DFT results

Li2ZnGeTe4(110) slab (I-4) by DFT (r2SCAN) (remark: on (110), next to Te and Zn) → energy of H2's fragments side by side in r2SCAN 0.00 eV
MgHf4N5 (C2/m), neutral V_N defect by DFT (r2SCAN) → change of the net moment by a vacancy 0.00 μB
Ba3Cu4As4 (C2/m) by DFT (r2SCAN) → formation energy -0.76 eV per atom
Y4SbS2 (Cmcm) by r²SCAN+rVV10 → density 5.23 g/cm³, energy above competing phases 12 meV/atom, cohesive energy 5.50 eV/atom, states at Fermi level 0.32 per eV per atom
NdPdPt2B (P4mm) by DFT (r2SCAN) → bulk modulus 175 GPa
TiCuSn (P63mc) by DFT (r2SCAN) → volume 16.8 Å³ per atom
Mg3Au2Cd (P-3m1) by DFT (r2SCAN) → density 8.65 g/cm³, energy above competing phases -4 meV/atom, cohesive energy 2.64 eV/atom, states at Fermi level 0.26 per eV per atom
Hf2Se3S3 (Pm) by G0W0 with spin-orbit coupling → theoretical band gap 1.56 eV
Fe3Co4Al (P4/mmm) by DFT (r2SCAN) → shear modulus 122 GPa, Young's modulus 305 GPa
CePdAs (P63/mmc) by DFT (r2SCAN) (remark: the magnetic order is undecided) → largest atomic moment 1.01 μB, magnetisation 0.18 T, size of the spin polarisation at Fermi level 72 %, lead of parallel spins over the best other order 0.0 meV per magnetic atom
Mo3Re2C (P4132), compare: mixture by RPBE → band gap in RPBE 0.00 eV
gamma-Sr2GeSe4 by r²SCAN+rVV10 → volume 28.7 Å³ per atom; vs experiment: volume = 28.70 Å³/atom (diffraction)
SrGeO3 (Pm-3m) by HSEsol → magnetic moment 0.00 μB per atom
orthorhombic AgAlO2 by hybrid DFT (HSE06) → magnetic moment 0.00 μB per atom
La5Pb3 (P63/mcm), (11-22) surface by DFT-LDA → work function 3.32 eV
Cu2HgSnTe3S (Cm) by hybrid DFT (HSE06) → theoretical band gap 0.36 eV